Simulation summary

As measured, Co3Si (phase not stated) has a band gap of 0 eV (metallic, no gap). At the DFT (PBE) level, Co3Si in P63/mmc (ferromagnetically ordered) shows a computed Eg of 0.00 eV.
When unstrained Sb2O3 (Pccn) is measured, the band gap is 3.32 eV (powder, UV-Vis diffuse reflectance). According to DFT (PBEsol), β-Sb2O3 ((010) biaxial strain, ε = +1%) has a computed Eg of 2.05 eV.
According to DFT (PBEsol), BaSrSn2S6 in Imm2 (remark: doubtful: the gap is so narrow that the bands may be crossed or inverted) has a computed Eg of 0.11 eV.
At the HSE06@PBE level, YAl2N3 in Cm shows a computed Eg of 3.56 eV.